Simulation summary

Q: What does DFT-r2SCAN give for YScRu2 (Fm-3m, no. 225)?
A: The V/N is 17.8 Å³/atom.

Q: What does DFT-r2SCAN give for BaSc4Ru3Ge (P4/nmm, no. 129)?
A: The K0 is 74 GPa.

Q: What does band alignment in G0W0 (on r2SCAN's bands) give for the (001) surface of K3SrTeBr3 (P4/mmm) (remark: from the mean of two faces 0.3 eV apart)?
A: The IP (G0W0, most stable surface) is 4.99 eV and the E_vac − E_CBM (G0W0, most stable face) is 0.67 eV.

Q: What does DFT-r2SCAN give for Ta17Sb3Se4 (Cmm2, no. 35)?
A: The weighted surface energy of the Wulff shape is 0.55 J/m2, the relative area of the most exposed facet family in the Wulff construction is 75 %, the ECS flatness is 6.18, the elongation of the equilibrium morphology is 1.02, the sphericity of the Wulff shape is 0.56 and the formation energy of a 5-nanometer particle is -0.089 eV per atom.

Q: What does DFT-r2SCAN give for the (110) surface of CuAlBPN4 (I-4) (remark: may be polar)?
A: The surface formation energy is 2.21 J/m2.

Task: estimate the the study of adsorption in HSE06+D4 (starting from r2SCAN's structures) result for the (010) face of AgFeSe2 (Ibam, no. 72).
Answer: E_ads of CO (HSE06+D4) -0.16 eV

Task: estimate the HSE06 (on a learned potential's structures, which DFT didn't relax again where its forces were small, with any size correction from that potential's own relaxations, and in HSE06's lattice) result for ScCrO3 (R-3, no. 148) (ion: Cu, by: interstitial, directions: 1).
Answer: HSE06 diffusion barrier for interstitial copper along the most favourable path 1.58 eV

Q: What does DFT-r2SCAN give for MnFeSi2 (P21, no. 4)?
A: The K0 is 192 GPa.

Q: What does DFT-HSE06 give for NaCaBiMoO6 (Pna21)?
A: The theoretical band gap Eg is 3.85 eV.

Q: What does r2SCAN+rVV10 give for Tl6Cd2Br3Cl7 (Cm)?
A: The E_f is -1.18 eV per atom.

Task: estimate the DFT-r2SCAN result for the (321) face of W5Ge3 (I4/mcm, no. 140).
Answer: surface formation energy 1.70 J/m2

Q: What does DFT-r2SCAN give for h-BN-type ZnO (P63/mmc, no. 194)?
A: The r2SCAN electronic dielectric constant is 4.35.
Measurements on ZnO (P63mc) find an electronic permittivity of 3.7 (optical frequencies).

Q: What does r2SCAN, quasi-harmonic to first order give for LiCuAl (P3m1)?
A: The mean linear thermal expansion coefficient at 300 K from r2SCAN is 19.0 ppm/K, the average Grüneisen parameter at 300 K (r2SCAN) is 1.61 and the r2SCAN thermal pressure coefficient at 300 K is 4.42 MPa/K.

Q: What does r2SCAN+U give for SrNi4O8 (R-3m, no. 166)?
A: The K0 is 102 GPa.

Q: What does DFT-r2SCAN give for the (0001) face of Dy31SbO48 (R3, no. 146)?
A: The surface formation energy is 1.11 J/m2.

Task: estimate the r2SCAN+rVV10 result for AgBiS2 (P3121, no. 152).
Answer: net magnetization 0.00 μB/atom

Q: What does DFT-r2SCAN give for the (11-1) face of CuAsF6 (C2/m, no. 12)?
A: The surface formation energy is 0.14 J/m2.

Q: What does r2SCAN+rVV10 give for In3Te2 (R-3m)?
A: The mass per unit volume is 6.48 g/cm³, the decomposition energy ΔEd (compound minus competing phases) is 38 meV atom⁻¹, the atomisation energy per atom is 2.90 eV per atom and the total density of states (TDOS) at EF is 0.29 per eV per atom.

Task: estimate the DFT-r2SCAN result for K2Sc3Zr6O6N6 (Cm, no. 8).
Answer: net magnetization 0.00 μB/atom

Q: What does DFT-r2SCAN give for BaLaScIrSiO3 (P4/nmm, no. 129)?
A: The K0 is 130 GPa.

Task: estimate the DFT-r2SCAN result for Au2GeP3 (Pc).
Answer: net magnetization 0.00 μB/atom

Q: What does r2SCAN+rVV10 give for MgGeTe2 (R-3m)?
A: The mass per unit volume is 5.52 g/cm³ and the atomisation energy per atom is 3.19 eV per atom.

Q: What does DFT-r2SCAN give for NaSiBO4 (I-4, no. 82)?
A: The V/N is 10.7 Å³/atom.
When NaSiBO4 (P63) is measured, the volume is 10.25 Å³/atom (diffraction).

Task: estimate the DFT-r2SCAN result for the (221) face of Ti2TcAl (Cmcm, no. 63).
Answer: work function 4.48 eV